Simulation summary

HfZr5N6 in #12, +1.5% axial strain in the [001] direction by PBE → N(E) within ~0.4 eV of E_F 0.325 states/eV per atom, strain energy per atom 3.020 meV per atom, σ (uniaxial, tension positive) 5.554 GPa
TiSn3S7Se in #156, -0.8% axial strain in the [1-100] direction by PBE+D3(BJ) → strain energy per atom 0.411 meV per atom, σ (uniaxial, tension positive) -0.858 GPa
CaZrO3 in I4/mcm by MACE-MPA-0+D3(BJ) (machine-learned potential) → enthalpy of formation -3.43 eV per atom; vs experiment: CaZrO3 (Pnma): formation enthalpy -1767 kJ/mol, or -3.662 eV/atom (298 K, Kubaschewski's thermochemical tables)
GeS2, sheet by revPBE+D3(BJ) → valence band maximum below the vacuum level 5.31 eV
GaAl2P3 in #156, in the unit cell of GaAl2As3 by HSE06@PBE → calculated band gap 2.24 eV
WMoO6 in #191 by PET-OMat-S (machine-learned potential) → elastic tensor component C44 57.28 GPa, isotropic Poisson ratio (VRH) 0.231, polycrystalline longitudinal elastic wave velocity v_l 7.732 km/s, transverse acoustic velocity v_T in polycrystalline form 4.574 km/s, Debye temperature Θ_D from the average sound velocity 606.1 K
Mo2SSe3, atomically thin sheet, both in-plane lattice constants changed by +1.5% by GFN1-xTB (tight binding) (remark: without LO-TO splitting) → highest optical phonon frequency at Γ 349 cm⁻¹
ferroelectric lithium tantalate in #161, +2.4% (0001) biaxial strain by PBE → atomic volume 11.2 Å3/atom; vs experiment: unstrained LiTaO3 (R3c): volume 10.57 Å³/atom (293 K, diffraction)
GaAlSe3 in Cm by PBEsol → calculated E_g^dir 0.949 eV
InPO4 in P3121, +4.5% shear strain between [1-100] and [11-20] by r²SCAN → strain energy per atom 0.670 meV per atom, shearing stress 0.324 GPa
ScIn2N3 in Cmc21 by LDA → calculated E_g^dir 1.675 eV
Na5Cl4Br in R-3m, -2.25% biaxial strain in the (0001) plane by r²SCAN → strain energy per atom 4.507 meV per atom, mean biaxial stress (tension positive) -1.298 GPa
InGaAlAs3 in Imm2, +3% biaxial strain in the (100) plane, other dimensions held by PBE → average distance from each atom to its closest neighbor 2.567 Å, shortest In–neighbor distance in the first coordination shell 2.689 Å, distance from In to its farthest first-shell neighbor 2.703 Å
InGaSe2 in #186 by PET-OMat-S+D3(BJ) (machine-learned potential) → G_VRH 15.74 GPa, polycrystalline Young's modulus (Hill) 40.18 GPa, elastic tensor component C11 72.38 GPa, elastic tensor component C12 24.50 GPa, elastic tensor component C13 11.82 GPa, elastic tensor component C33 42.21 GPa
Hf2Ti3N5 in #166, +1.6% axial strain in the [0001] direction by PBEsol → N(E) within ~0.2 eV of E_F 0.379 states/eV per atom, strain energy per atom 3.047 meV per atom, σ (uniaxial, tension positive) 5.996 GPa
Zr3PtS8 in #166 by GFN1-xTB (tight binding) → hole effective mass m_h* harmonically averaged over directions 1.267 m_e
PdNi in #12 by MACE-MPA-0 (machine-learned potential) → lowest zone-center optical phonon frequency (negative if imaginary) 63.64 cm⁻¹
FePd6Au in #123, +0.5% (110) biaxial strain by MACE-MPA-0 (machine-learned potential) → atomic volume 15.5 Å3/atom
CuMnSb in #119, +2% axial strain in the [110] direction by LDA → N(E) within ~0.4 eV of E_F 0.321 states/eV per atom, largest atomic spin magnetic moment 4.334 μ_B; vs experiment: unstrained CuMnSb (cubic half-Heusler, F-43m): ordered moment 3.9 μB (for Mn)
Sr2BiTaO6 in #148 by SevenNet-0 (machine-learned potential) → atomic volume 15.2 Å3/atom
CdZn3S2Te2 in #115, +1.6% (001) biaxial strain by LDA → hole effective mass m_h* harmonically averaged over directions 0.173 m_e, strain energy per atom 2.393 meV per atom, mean biaxial stress (tension positive) 0.963 GPa
Sc3GaN4 in #47 by PET-OMat-S (machine-learned potential) → bulk modulus K 192 GPa
cubic strontium titanium oxide in #221, at 5 GPa by PET-OMAD-S (machine-learned potential) → atomic volume 11.5 Å3/atom; vs experiment: SrTiO3 (Pm-3m) at ambient pressure: volume 11.91 Å³/atom (diffraction)
AuGa3 in P63/mmc by PBE+D4 (remark: doubtful) → N(E) within ~0.2 eV of E_F 0.336 states/eV per atom
cubic aluminium phosphide, +0.75% (001) biaxial strain by PET-OMAD-S (machine-learned potential) → atomic volume 20.6 Å3/atom
ZrVC2 in #123, in the unit cell of ZrTaC2 by r²SCAN → N(E) within ~0.2 eV of E_F 0.530 states/eV per atom, ⟨v_F⟩ 3.780 10⁵ m/s
TaMo in Pm-3m, +1.5% biaxial strain in the (111) plane by SevenNet-l3i5 (machine-learned potential) → strain energy per atom 5.781 meV per atom, mean biaxial stress (tension positive) 3.613 GPa
Heusler Ni2MnGe in #225 by PET-OMat-S (machine-learned potential) → atomic volume 12.1 Å3/atom
Ti5Ga4 in #193, -1.6% (0001) biaxial strain by PET-MAD-S 1.6 (machine-learned potential) → atomic volume 15.5 Å3/atom; vs experiment: unstrained Ti5Ga4 (P63/mcm): volume 16.21 Å³/atom (diffraction)
niobium phosphide (NbP) in #225 by PBEsol → G_VRH 88.52 GPa, polycrystalline Young's modulus (Hill) 229.1 GPa, elastic tensor component C11 448.4 GPa, elastic tensor component C12 54.21 GPa, elastic tensor component C44 48.32 GPa
ZrTiS4 in P-3m1, +3% biaxial strain in the (0001) plane by SevenNet-0+D3(BJ) (machine-learned potential) (remark: without LO-TO splitting) → highest optical phonon frequency at Γ 328 cm⁻¹
Ba2SrTi3O9 in #65, +2.4% axial strain in the [100] direction by SevenNet-l3i5 (machine-learned potential) → atomic volume 13.0 Å3/atom